Calculated properties

crystal, space group, system, expt., functional, remark, result
RbBSe3, P21/c, -, "a = 7.279, b = 12.385, c = 6.169 Å (X-ray diffraction, on the paper's own axes)", DFT-r2SCAN, -, cell parameter a 7.358 Å; b 12.50 Å; lattice parameter c 6.224 Å; crystallographic density Dx 3.994 g/cc; mean nearest-neighbor separation 2.354 Å; conventional-cell β 104.6 °
YLuAl2O6, I-42m, -, -, DFT-PBE, -, lowest zone-center optical phonon frequency (negative if imaginary) -194.1 cm⁻¹
Rh2Ni, P-3m1, -, -, DFT-PBEsol, -, compression modulus 267 GPa
PbSnSSe, Pmm2, +3% shear strain between [010] and [100], -, DFT-PBE, -, E(ε) − E(0) 1.280 meV atom⁻¹; τ_shear 0.485 GPa
TiCoGe, P-62m, "+2.4% biaxial strain in the (11-20) plane, other dimensions held", -, DFT-PBE, -, DOS within ~0.2 eV of EF 0.818 states/eV per atom; near-EF spin polarization 12.94 %; max. atomic spin moment ms 0.328 μB
CuRh, P-6m2, -, -, DFT-PBE, -, ⟨vF⟩ 2.982 10⁵ m/s; ΔE relative to Pmma -23.98 meV atom⁻¹
SiSn, C222, -, -, DFT (LDA), -, E_f 0.31 eV atom⁻¹
Ag6AsPO8, P23, -, -, DFT-PBEsol, -, volume per atom 13.8 Å3/atom
W2RbO6, Fm-3m, -, -, DFT-PBE, -, DOS within ~0.2 eV of EF 0.151 states/eV per atom
orthorhombic lanthanum dititanate, Cmc21, under biaxial strain of -2.25% in the (001) plane, -, DFT-PBE, -, hole effective mass (harmonic mean over directions) 2.961 m0; E(ε) − E(0) 8.525 meV atom⁻¹; mean in-plane stress σ∥ (positive = tensile) -4.634 GPa
tellurium trioxide (TeO3), R-3c, -, "a = 4.908, c = 13.061 Å (diffraction), density = 5.07 g/cm³", DFT-PBEsol, -, cell parameter a 4.965 Å; lattice parameter c 13.14 Å; crystallographic density Dx 6.237 g/cc; mean nearest-neighbor separation 1.935 Å; shortest Te nearest-neighbour distance 1.935 Å; longest Te bond length in the first coordination shell 1.935 Å
K4SbNbO6, P3, -, -, MACE-MPA-0 (machine-learned potential), -, volume per atom 18.0 Å3/atom
GaAuLi2, F-43m, at a pressure of 10 GPa, -, WC, -, computed E_gap 0.00 eV
Nb3Ru3CN5, P4mm, -, -, DFT-r2SCAN, -, DOS within ~0.4 eV of EF 0.443 states/eV per atom; near-EF spin polarization -14.84 %; max. atomic spin moment ms 0.446 μB
rock-salt silver bromide, -, under biaxial strain of -1% in the (111) plane, -, PW91, -, lowest zone-center optical phonon frequency (negative if imaginary) 72.25 cm⁻¹
NbTaC2, R-3m, -, -, SCAN, doubtful: it includes the strain energy of another functional's geometry, E_f -0.65 eV atom⁻¹
Sn2HfS6, P-3m1, -3% biaxial strain in the (0001) plane, -, PBE+D3(BJ), -, "computed direct gap Eg,dir 1.368 eV"
In2GaAl3As6, P3m1, -, -, DFT-PBE, -, E_f -0.35 eV atom⁻¹
sodium bromide (NaBr), Cmcm, -, "NaBr (Fm-3m): volume = 26.65 Å³/atom (305 K, diffraction)", DFT-r2SCAN, -, volume per atom 28.0 Å3/atom
Cd2PI, R3m, under biaxial strain of -1.5% in the (0001) plane, -, PET-OMat-S+D3(BJ) (machine-learned potential), -, lowest zone-center optical phonon frequency (negative if imaginary) 20.52 cm⁻¹
Sn3Sb4, P63/m, -, -, DFT (LDA), -, volume per atom 36.9 Å3/atom
SnMn3C, Pm-3m, -, -, DFT-PBEsol, -, E_f -0.08 eV atom⁻¹
SnHfSe4, Imma, -, -, DFT-PBE, -, E_f -0.79 eV atom⁻¹
Na5CoSO2, P4/mmm, -, -, PBE0, -, computed E_gap 3.21 eV
CuGaKAs2, P-4m2, -, -, PBEsol+SOC, doubtful, DOS within ~0.2 eV of EF 0.197 states/eV per atom
ZrSSe, P3m1, -, "ZrSSe (P-3m1): band gap = 1.46 eV (single crystal, n-type, approximate)", optB88-vdW, -, computed E_gap 0.56 eV
InZnScO4, R3m, -, -, DFT-PBEsol, -, average electron effective mass 0.26 m0
VIn2PO8, Amm2, under biaxial strain of +3.6% in the (001) plane, -, DFT-r2SCAN, -, hole effective mass (harmonic mean over directions) 1.647 m0; E(ε) − E(0) 19.85 meV atom⁻¹; mean in-plane stress σ∥ (positive = tensile) 6.830 GPa
Ga4AlPAs4, Cm, -, -, DFT-PBE, -, volume per atom 23.1 Å3/atom
Nb2As3, C2/m, -, -, SevenNet-l3i5 (machine-learned potential), -, E_f -0.51 eV atom⁻¹
PbTiBa2O6, Amm2, under biaxial strain of +1.5% in the (001) plane, -, DFT-PBE, -, computed E_gap 0.37 eV
Sc2H3P3O9, P63/m, under biaxial strain of -1.5% in the (0001) plane, -, DFT-HSE06, -, "computed direct gap Eg,dir 6.758 eV"